First-principles data

formula & space group & system & functional & remark & result & experimental value \\
\hline
nickel sulphide & No. 225 & - & HISS & - & average volume per atom 13 A^3/atom & NiS (R3m): volume 14.02 Å³/atom (diffraction) \\
Ag$_3$Na$_3$Sb$_2$ & No. 166 & - & r2SCAN & - & calculated band gap 0.6 eV & - \\
AgCa$_3$ & No. 187 & - & r2SCAN & - & density ρ 2.621 g/cm³; mean nearest-neighbour (NN) spacing 3.290 angstrom; cell length a 3.983 angstrom; unit-cell parameter c 10.52 angstrom; average nearest-neighbor distance at the 12-coordinate Ag site 3.524 angstrom & - \\
Sc3Pt2Al & Immm & -3% biaxial strain in the (001) plane & r2SCAN & - & lowest optical-branch frequency at the BZ center (negative for an imaginary mode) 64.26 cm⁻¹ & - \\
L12 AlPt$_3$ & - & +1.6% biaxial strain parallel to (110), zero out-of-plane strain & HSE06 & without LO-TO splitting & maximum zone-center phonon frequency (no LO-TO splitting) 201 cm⁻¹ & - \\
CdZn$_2$BeS$_4$ & No. 111 & - & r2SCAN & - & density ρ 4.056 g/cm³; mean nearest-neighbour (NN) spacing 2.246 angstrom; cell length a 5.414 angstrom; unit-cell parameter c 5.314 angstrom; average nearest-neighbor distance at the 4-coordinate S site 2.336 angstrom & - \\
Au$_2$SnSb & No. 6 & - & rMS-RPBEl & - & enthalpy of formation -0.1 eV/atom & - \\
Ga$_3$InP$_3$Sb & No. 156 & - & LDA & - & calculated band gap 0.0 eV & - \\
ZnGeO3 & R-3 & on the lattice of ZnHfO3 & HSEsol & - & calculated smallest valence-to-conduction band gap at the same k-point 2.592 eV & - \\
Sn$_2$GeSe$_3$ & No. 156 & (11$\bar{2}$0)-plane biaxial strain: -0.8% & SOGGA11 & - & calculated band gap 0.0 eV & - \\
SnCd$_7$ & No. 225 & - & MACE-MPA-0 (machine-learned potential) & - & average volume per atom 24 A^3/atom & - \\
carbon dioxide phase I & - & pressure: 6 GPa & LDA & - & lowest optical-branch frequency at the BZ center (negative for an imaginary mode) 120.9 cm⁻¹ & - \\
TaNb3AsN3 & Pmm2, no. 25 & - & r2SCAN & without LO-TO splitting & maximum zone-center phonon frequency (no LO-TO splitting) 564 cm⁻¹ & - \\
Zn$_3$MgO$_4$ & No. 215 & - & r²SCANh & - & calculated band gap 2.7 eV & Mg0.25Zn0.75O (alloy, wurtzite, P63mc): band gap 3.8 eV (film, 300 K, optical absorption) \\
AgZnSO4F & C2/c & - & CAM-B3LYP & - & calculated smallest valence-to-conduction band gap at the same k-point 7.817 eV; Hill shear modulus 22.02 GPa; Young's modulus E in the Hill approximation 60.20 GPa; VRH Poisson's ratio 0.367; aggregate compressional wave velocity V$_P$ 4.651 km/s; transverse elastic wave velocity in the polycrystal 2.133 km/s & - \\
Ni$_2$CuSr$_2$ & No. 71 & - & LDA & doubtful: it includes the strain energy of another functional's geometry & enthalpy of formation 0.0 eV/atom & - \\
Ag$_2$Pd$_3$Mg & No. 164 & - & EAM (force field) & - & lowest optical-branch frequency at the BZ center (negative for an imaginary mode) 56.08 cm⁻¹ & - \\
CoWZrSi$_2$ & No. 119 & (110)-plane biaxial strain: -3% & SevenNet-l3i5 (machine-learned potential) & - & average volume per atom 15 A^3/atom & - \\
disilver telluride & No. 194 & - & r2SCAN & - & lowest optical-branch frequency at the BZ center (negative for an imaginary mode) 13.28 cm⁻¹ & - \\
Ga$_4$InSb$_5$ & No. 160 & (0001)-plane biaxial strain: -1.2% & r2SCAN & - & lowest optical-branch frequency at the BZ center (negative for an imaginary mode) 29.89 cm⁻¹ & - \\
MoTa$_4$VC$_6$ & No. 164 & - & PBEsol & - & lowest optical-branch frequency at the BZ center (negative for an imaginary mode) 78.45 cm⁻¹ & - \\
Nb2NiAl3 & P63/mmc & - & OFR2 & - & enthalpy of formation -0.5 eV/atom & - \\
PtLaBN & No. 129 & - & PBEsol & doubtful & ρ$_{ph}$(300 K) in the ab plane 27.75 uOhm cm; e-ph coupling constant 0.550; mean free path l$_e$ of conduction electrons at 300 K 6.315 nm & - \\
PdNi2Ge4 & R-3m & +4.5% biaxial strain in the (0001) plane & HSE06 & - & average volume per atom 16 A^3/atom & - \\
Al$_2$MnTe$_4$ & No. 121 & applied [001]–[110] shear of +1.12% & r²SCAN+rVV10 & - & largest local spin magnetic moment μ$_{spin}$ 4.467 Bohr magnetons; ΔE vs. the undeformed cell 0.250 meV per atom; τ$_{shear}$ 0.230 GPa & - \\
BaLi$_4$Sb$_2$ & No. 166 & - & DD-r²SCANH & - & calculated band gap 1.3 eV & - \\
K2NaIrH6 & Fm-3m & +1.6% biaxial strain in the (110) plane & PBEsol & - & ε$_s$ 9 & - \\
GeSi$_7$ & No. 8 & (001)-plane biaxial strain: -0.8% & PET-OMAD-S (machine-learned potential) & - & average volume per atom 20 A^3/atom & - \\
AgTi$_2$ & No. 139 & - & PBEsol & - & average volume per atom 17 A^3/atom & - \\
OsThH$_6$ & No. 166 & pressure: 2 GPa & r2SCAN & - & relative volume variation -1.793 % & - \\
LiPbCl3 & Pm & - & PBEsol & - & calculated band gap 3.5 eV & - \\
NiFeV$_4$ & No. 123 & - & PET-OMat-S (machine-learned potential) & - & Hill shear modulus 47.16 GPa; Young's modulus E in the Hill approximation 130.5 GPa; c$_{11}$ 228.7 GPa; c$_{12}$ 191.8 GPa; c$_{13}$ 147.0 GPa; c$_{33}$ 258.9 GPa & - \\